Computed values

WN (space group P63/mmc); rev-vdW-DF2; electronic DOS in a window of about ±0.4 eV centered on the Fermi energy 0.417 states/eV per atom
TaVO4 (space group I-4m2); PBE+U; highest spin moment of any atom 1.865 μB
alpha-Ti (space group P63/mmc); GGA-PBEsol; cell volume per atom 16.6 Å^3/atom [experiment: volume = 17.66 Å³/atom (diffraction)]
Fe2TeSeS2 (space group Pm), periodic 2/2 multilayer; GGA-PBE (remark: doubtful: it includes the strain energy of another functional's geometry); ΔHf -0.32 eV/atom